Crystal  Space group  Case  measured  Method  Remark  Result
YInAlN3  P21  +2.4% shear strain between [100] and [010]  -  PBE0  -  calculated smallest direct gap 4.048 eV
Sb2SeTe2  -  2D sheet, εxx = +1%, other strain components zero, x ∥ shortest lattice vector  -  PW91  -  calculated smallest direct gap 0.850 eV
In6PAs5  Cm  -1.5% (100) biaxial strain  -  MACE-MPA-0 (machine-learned potential)  -  energy relative to the unstrained cell 2.395 meV/atom; mean in-plane stress, positive in tension -0.887 GPa
ω-Ti  -  at 8 GPa  -  DFT (PBE)  -  lowest optical phonon at the zone centre (negative if imaginary) 141.4 cm⁻¹
Hg4Se3Te  P3m1  lattice parameters set to Cd4Se3Te values  -  SevenNet-l3i5 (machine-learned potential)  -  bulk modulus 44 GPa
Pb3La5  P63/mcm  -  -  DFT (PBE)  -  volume 35.5 Å³ per atom
GeSiS4  I-4  +1% (001) biaxial strain  -  HSE06@PBE  -  calculated smallest direct gap 3.743 eV
GaAlIn3P5  Cm  -  -  HSE06@PBE  -  calculated band gap 1.98 eV
Al2BiLaO6  P-3m1  -  -  SevenNet-0 (machine-learned potential)  -  volume 13.4 Å³ per atom
Hg3Cd2S3Se2  R3m  -  -  DFT (PBEsol)  -  calculated band gap 0.00 eV
Sn3C2Ge  I-4m2  -  -  PET-MAD-S 1.6 (machine-learned potential)  -  elastic constant C44 2.29 GPa
SnPdCu2  P21/m  -1% (001) biaxial strain  -  DFT (PBEsol)  -  volume 14.4 Å³ per atom
Zn5Ge  R32  +1.5% (0001) biaxial strain  -  PET-OMat-S (machine-learned potential)  doubtful: it relaxed to a cell whose proportions differ from the given one's by over 8%  energy relative to the unstrained cell 0.806 meV/atom; mean in-plane stress, positive in tension 0.478 GPa
Co2GdSi2  I4/mmm  ε = +2.4% along [001], all other strain components zero  -  MACE-MPA-0 (machine-learned potential)  -  energy relative to the unstrained cell 5.012 meV/atom; uniaxial stress, positive in tension 4.446 GPa
Ag3TaSe2Te2  Cmm2  -  -  PET-OMat-S (machine-learned potential)  -  formation energy -0.36 eV per atom
GaInSb2  P3m1  -  Ga0.5In0.5Sb (alloy, F-43m): band gap = 0.43 eV  RPBE  -  calculated band gap 0.00 eV
tetragonal Ni2BaAs2  -  -1.5% [001] uniaxial strain  -  DFT (PBEsol)  -  density of states within about 0.2 eV of the Fermi level 0.762 states/eV per atom; energy relative to the unstrained cell 0.542 meV/atom; uniaxial stress, positive in tension -0.518 GPa
CuZnGe2O6  R3  -  -  MACE-MPA-0 (machine-learned potential)  -  bulk modulus 183 GPa
Na2HCl  R-3m  -  -  SevenNet-l3i5 (machine-learned potential)  -  formation energy -0.96 eV per atom
HfSnO4  P-4m2  -  -  GW (G0W0 from PBE)  -  calculated band gap 2.88 eV
marcasite-type OsP2  Pnnm  +1.6% [010] uniaxial strain  -  DFT (PBEsol)  doubtful  mean electronic relative permittivity 18.00; long-wavelength refractive index (mean over directions) 4.243
Cu2Mg  I4/mmm  -  -  DFT (PBEsol)  -  density of states within about 0.2 eV of the Fermi level 0.335 states/eV per atom; mean Fermi velocity 9.850 10⁵ m/s
Al3Sb2P  Cmc21  -  -  DFT (PBEsol)  -  volume 25.9 Å³ per atom
Mn2STe  Pm  -0.75% [100] uniaxial strain  -  PET-OMat-S (machine-learned potential)  doubtful: it relaxed to a cell whose proportions differ from the given one's by over 8%  energy relative to the unstrained cell 0.127 meV/atom; uniaxial stress, positive in tension -0.214 GPa
TaTe4  P4/mcc  -  -  DFT (PBEsol)  -  formation energy -0.27 eV per atom
PtHfSe10  -  2D sheet, lattice parameters set to HfZrSe10 values  -  DFT-LDA  -  density of states within about 0.2 eV of the Fermi level 0.650 states/eV per atom
Ga2ScLi3S6  -  2D sheet  -  DFT (PBEsol)  -  formation energy -1.04 eV per atom
Zn5Se3Te2  Imm2  +2% uniaxial strain along [001]  -  SevenNet-0 (machine-learned potential)  -  volume 26.0 Å³ per atom
orthorhombic SnSe  Pnma  +0.5% [100] uniaxial strain  unstrained SnSe (orthorhombic layered, Pnma): smallest direct gap = 1.06 eV (single crystal, 300 K, spectroscopic ellipsometry)  optB88-vdW  doubtful: the k-points may have missed a band edge, or a crossing of bands  calculated smallest direct gap 0.942 eV
GeYSbS4  I-4m2  -  -  DFT (PBE)  -  lowest optical phonon at the zone centre (negative if imaginary) -136.4 cm⁻¹
LiFeBiNbO6  Pm  -  -  DFT (PBEsol)  -  formation energy -1.91 eV per atom
Bi5SbSeTe8  -  2D sheet  -  PBE0@PBE  -  calculated smallest direct gap 2.089 eV